| Formula | Symmetry | Case | Method | Remark | Result | measured |
|---|---|---|---|---|---|---|
| Na2ScRuO6 | P4/mmm | P4/mmm-ordered, unlike-pair fraction 33% | rev-vdW-DF2 | - | near-Fermi-level density of states (DOS, window half-width ≈ 0.4 eV) 0.625 states/eV per atom; spin polarisation of the electronic states near the Fermi level 12.16 %; largest local spin magnetic moment μ_spin 0.200 μ_B | - |
| ordered Sc0.8Ga0.2N | I-4m2 | in the unit cell of In4GaN5 | r²SCAN | - | arithmetic mean of the Voigt and Reuss shear moduli 53.69 GPa; Hill Young's modulus E_H 140.4 GPa; C11 216.6 GPa; C12 48.51 GPa; C13 97.27 GPa | - |
| TiCoAl2 | P4/mmm | - | MACE-MPA-0 (machine-learned potential) | - | C44 130.7 GPa; Poisson's ratio (Voigt–Reuss–Hill average) 0.266; longitudinal sound speed in the polycrystalline material 7.379 km/s; shear sound speed (polycrystalline) 4.170 km/s; θ_D^el 573.0 K | - |
| V2InO6 | C2/m | +0.75% biaxial strain in the (001) plane | HSE | - | largest local spin magnetic moment μ_spin 0.580 μ_B | - |
| Sc3GaAl2N6 | Cm | - | r²SCAN | - | lattice constant a 11.39 Å; lattice constant b 3.357 Å; length of lattice vector c 7.697 Å; ρ 3.889 g/cm3; avg. NN distance r_NN 1.962 Å; lattice parameter β (conventional cell) 96.49 degrees | - |
| AgAlTe2 (silver aluminum telluride) | I-42d | -1.5% equibiaxial strain in (100) | GGA-PBEsol | - | volume 29 Å3/atom | unstrained AgAlTe2 (I-42d): volume 29.31 Å³/atom (diffraction) |
| C16H14IN3S2 | P1 | P = 4.5 GPa | r²SCAN+D3(BJ) | - | volume 9 Å3/atom | - |
| PS3F | Pc | +3.6% equibiaxial strain in (100) | r²SCAN | - | calculated minimum direct energy gap 2.607 eV | - |
| Y8C2BiAs3 | Amm2 | - | PET-OMat-S (machine-learned potential) | without LO-TO splitting | highest Γ-point phonon frequency 544 cm⁻¹ | - |
| Hf4O | Pm-3m | - | MACE-MPA-0 (machine-learned potential) | - | volume 18 Å3/atom | - |
| ordered Mo0.5W0.5O3 | P4mm | ε_biax = -3% in the (001) plane, all other strains zero | GGA-PBEsol | - | strain energy per atom 41.61 meV/atom; average in-plane stress (σ_xx + σ_yy)/2 (tensile > 0) -16.05 GPa | - |
| ScGaInBN4 | Pm | - | AM05 | - | calculated minimum direct energy gap 1.309 eV | - |